formula  space group  system  expt.  functional  volume per atom [Å3/atom]
RhV4  C2/m  -  -  r2SCAN+rVV10  13
Ti4WV3C4  R3m  -  -  HSE  12
Nb2Mg3O8  R-3m  -  -  OFR2  12
rock-salt indium mononitride  -  (110) plane strained biaxially by -0.8%  unstrained InN (P63mc): volume = 15.39 Å³/atom (diffraction)  rSCAN  12
BiHgBaH  P4/nmm  -  -  PET-MAD-S 1.6 (machine-learned potential)  26
RhCoZr2  P4/mmm  -  -  GAM  17
GaKMg2S4  I-42m  -  -  r2SCAN+rVV10+SOC  23
Mg4OTe3  R3m  -  -  r²SCAN  28
W4TiTa3  P4/mmm  -  -  PET-OMAD-S (machine-learned potential)  16
Be3Mg2S2Se3  R3m  -  -  PET-OMAD-S (machine-learned potential)  19
CuNa2As  Cmcm  -2% [001] uniaxial strain  -  HSE  21
Tl2CdZnF6  P4/mmm  +2.4% biaxial strain in the (001) plane  -  optB88-vdW  16
Ca4SOF4  C2/m  -  -  DFT-LDA  15
AlZr3C  Pm-3m  -  -  LAK  19
AuLaO3  Ama2  -  AuLaO3 (Pbcm): volume = 15.02 Å³/atom (diffraction)  r²SCAN  15
Pt2Pd  Fmmm  -  -  r²SCAN  15